We ran MS-B86bl on cubic Pb2FeBiO6 [Fm-3m, cubic] and found that its magnetic moment is 0.30 μB per atom. When rhombohedral BaBi2Al2O7 [R32, rhombohedral] is calculated with SevenNet-0 (machine-learned potential) (remark: without LO-TO splitting), the highest zone-center phonon is 867 cm⁻¹. When tetragonal Sr2ZrO2Se2 [I4/mmm, tetragonal] is calculated with SevenNet-0 (machine-learned potential), the shear modulus (Hill average) is 32.62 GPa, the Young's modulus (Hill average) is 84.04 GPa, the elastic constant C11 is 163.6 GPa, the elastic constant C12 is 71.00 GPa, the elastic constant C13 is 23.85 GPa and the elastic constant C33 is 83.31 GPa. We ran PBEsol on orthorhombic VCo5Ga6 [Immm, orthorhombic] and found that its longest distance from V to its first shell of neighbours is 2.925 Å. We ran HSE06 on orthorhombic CuAgGa4As2Te4 [C222, orthorhombic] (at a pressure of 2 GPa) and found that its theoretical band gap is 0.87 eV. We ran LDA on trigonal AgGaSe2 [P3m1, trigonal] (remark: doubtful: it includes the strain energy of another functional's geometry) and found that its formation energy is -0.26 eV per atom. Measurements on AgGaSe2 (I-42d) find a formation enthalpy of -239.4 kJ/mol (298 K, EMF). When hexagonal Sn6PdSe2 [P-62m, hexagonal] is calculated with r2SCAN, the density is 7.039 g/cm³, the mean distance to the nearest neighbour is 2.919 Å, the lattice constant a is 7.877 Å, the lattice constant c is 4.288 Å and the mean distance from the Sn site to its first shell of neighbours is 3.311 Å. When Pd5In [Cmmm] (+2.4% shear strain between [010] and [100]) is calculated with r2SCAN, the mean distance to the nearest neighbour is 2.747 Å, the shortest distance from Pd to its first shell of neighbours is 2.735 Å and the longest distance from Pd to its first shell of neighbours is 2.835 Å. When orthorhombic Ge5SnSe4Te2 [Pmm2, orthorhombic] is calculated with r2SCAN (remark: doubtful), the mean distance to the nearest neighbour is 2.853 Å. When trigonal Ba2CaSb2 [P-3m1, trigonal] is calculated with r2SCAN, the elastic Debye temperature is 135.3 K. We ran HSE06 on cubic NaSrHfBiO6 [F-43m, cubic] and found that its theoretical smallest direct gap is 3.343 eV. When tetragonal ScFeGe [I4/mmm, tetragonal] (antiferromagnetic order between adjacent (100) planes) is calculated with SOGGA11, the magnetic moment is 0.00 μB per atom. When rhombohedral H4MnAs3NS6 [R3, rhombohedral] is calculated with HSE06, the theoretical band gap is 2.97 eV. When it is measured, the band gap is 2.08 eV (optical absorption edge). We ran HSE06 on tetragonal Ga4NPAs2 [I-42m, tetragonal] and found that its theoretical band gap is 0.83 eV. We ran LDA on monoclinic Si2H2Cl4 [P21/c, monoclinic] (+1% [001] uniaxial strain) and found that its theoretical smallest direct gap is 4.318 eV. We ran TPSS on cinnabar (HgS) [P3221] (at 0.5 GPa) and found that its electron effective mass is 0.69 electron masses. In experiments on HgS (β, F-43m) at ambient pressure, the electron mass is 0.028 m_e. When tetragonal FeSc2Si2 [P4/mbm, tetragonal] is calculated with PBEsol, the formation energy is -0.74 eV per atom. We ran r2SCAN on orthorhombic Rh5RuAl6 [Cmmm, orthorhombic] and found that its formation energy is -1.14 eV per atom. When orthorhombic CdSeO4 [Cmcm, orthorhombic] is calculated with PBEsol, the elastic Debye temperature is 294.8 K. We ran LDA on Pb4ZnSeTe4 [I4/mmm] and found that its electron effective mass is 0.23 electron masses. We ran AM05 on LiScPdGe [P-43m] and found that its density of states within about 0.4 eV of the Fermi level is 0.472 states/eV per atom. We ran HSE06 on chalcopyrite CuAlTe2 (+1.6% [100] uniaxial strain) and found that its volume is 27.8 Å³ per atom. We ran SevenNet-0 (machine-learned potential) on ZrGa12 [Fm-3m] (remark: without LO-TO splitting) and found that its highest zone-center phonon is 311 cm⁻¹. We ran rev-vdW-DF2 on Ga5B3N7Sb [P3m1] and found that its density of states within about 0.4 eV of the Fermi level is 0.067 states/eV per atom.